Computed values

1. MoSr2O5 in P1, No. 1: HSE06 calculated minimum direct energy gap 3.62 eV, density ρ 4.39 g cm⁻³, energy relative to competing phases 45 meV per atom
2. InScS3 in Cmc21, No. 36: r2SCANh calculated minimum direct energy gap 2.85 eV, calculated fundamental gap including spin–orbit effects 2.77 eV, density ρ 3.54 g cm⁻³, energy relative to competing phases 41 meV per atom
3. ZnHg3Te4 in I-42m, No. 121: HSE06 calculated minimum direct energy gap 0.47 eV
4. Ni4SrO8 in R-3m, No. 166: r2SCANh calculated minimum direct energy gap 1.20 eV, density ρ 4.56 g cm⁻³, energy relative to competing phases 37 meV per atom
5. SrLiB3S6 in Cc, No. 9: HSE06 calculated minimum direct energy gap 3.95 eV
6. Hg2GeSiAs4 in I-4, No. 82: HSE06 calculated minimum direct energy gap 0.08 eV
7. Ca2Cs3Cl7 in I4/mmm, No. 139: HSE06 calculated minimum direct energy gap 6.66 eV
8. HfSnO4 in Cmmm: HSE06 calculated minimum direct energy gap 4.11 eV, calculated fundamental gap including spin–orbit effects 4.12 eV
9. CuMn2O5 in C2/c: r2SCAN+U calculated minimum direct energy gap 1.03 eV
10. alpha-GeSe in Pnma: HSE06+D3 calculated minimum direct energy gap 1.41 eV, calculated fundamental gap including spin–orbit effects 1.35 eV, density ρ 5.42 g cm⁻³, energy relative to competing phases -42 meV per atom [lab value: smallest direct gap = 1.21 eV (orthorhombic layered, 300 K, photoreflectance), band gap = 1.08 eV (indirect), density = 5.6 g/cm³]
11. monoclinic zirconia: HSE06 calculated minimum direct energy gap 5.26 eV [lab value: smallest direct gap = 5.3 eV (monoclinic, electron energy loss spectroscopy)]
12. silver hexafluorophosphate in Fm-3m, No. 225: HSE06 calculated minimum direct energy gap 5.42 eV